First-principles data

GGA-PBEsol predicts that CdSc2O4 (Fd-3m) has a calculated energy band gap of 2.79 eV.
LDA gives ZnIn (P-6m2) a V/N of 19.7 Å3/atom.
PET-OMat-S (machine-learned potential) predicts that VCuCl2F (C2/m) has a V/N of 19.0 Å3/atom.
GGA-PBEsol predicts that ordered Sn0.25Ge0.5Si0.25O2 (C2/m) (+0.5% uniaxial strain along [001]) has a harmonic average of the effective mass of holes over crystal directions of 1.353 m_e, a strain energy E_s of 0.121 meV atom⁻¹ and a longitudinal stress in uniaxial tension (+) or compression (−) of 1.022 GPa.
SevenNet-l3i5 (machine-learned potential) gives L21 AuCuZn2 (-1% uniaxial strain along [111]) a V/N of 14.8 Å3/atom. In the lab, unstrained AuCuZn2 (Fm-3m) shows a volume of 14.26 Å³/atom (diffraction).
LDA predicts that Sc3GaAl2N6 (Amm2) (remark: doubtful: it includes the strain energy of another functional's geometry) has a formation enthalpy of -1.69 eV atom⁻¹.
SevenNet-0 (machine-learned potential) gives Pb2FeNbO6 (P4/mmm) (+2% uniaxial strain along [001]) (remark: not the ground state) a strain energy E_s of 2.582 meV atom⁻¹ and a longitudinal stress in uniaxial tension (+) or compression (−) of 3.025 GPa.
rSCAN gives K3NaS2O8 (P-3m1) (-1.2% biaxial strain in the (10-10) plane) a calculated minimum direct band gap of 6.463 eV.